Formula; Symmetry; Theory; Volume [Å³/atom]; lab value
LiEu2AlSi2; Ibam; r2SCAN; 22.1; -
tetragonal MnRh4Al5; No. 123; r2SCAN; 13.3; -
Ba5Ho8Zn4O21; I4/m; r2SCAN; 14.0; volume 14.23 Å³/atom (diffraction)
tetragonal Co2Zr3B2N3; No. 139; r2SCAN; 10.6; -
triclinic C14H18Br2N2Pd; No. 2; r2SCAN+rVV10; 9.9; volume 10.39 Å³/atom (100 K, diffraction)
Ba7SrAu3; P3m1; r2SCAN+rVV10; 50.7; -
orthorhombic YMg3Pt2; No. 26; r2SCAN; 19.9; -
orthorhombic CePdGe; No. 62; r2SCAN; 21.0; -
rhombohedral Ta2Ru3Sn2; No. 160; r2SCAN; 17.4; -
Bi2MnS4; C2/m; r2SCAN; 24.0; -
kieserite-type MnSeO4·H2O; -; r2SCAN+U; 11.6; -
triclinic C14H8S4; No. 2; r2SCAN+rVV10; 11.8; -